DFT results

PET-MAD-S 1.6 (machine-learned potential) gives H2ZrTeO6 in R-3 (at 8 GPa) an atomic volume of 8.9 Å3/atom.
PBE gives B11 TiAg (+1.6% biaxial strain in the (110) plane) an atomic volume of 17.8 Å3/atom. In the lab, unstrained TiAg (P4/mmm) shows a volume of 17.17 Å³/atom (diffraction).
PBE gives NiTaN2 in P-6m2 an atomic volume of 10.3 Å3/atom.
LDA gives PdNiSi2 in P21 (-0.75% uniaxial strain along [001]) an atomic volume of 12.3 Å3/atom.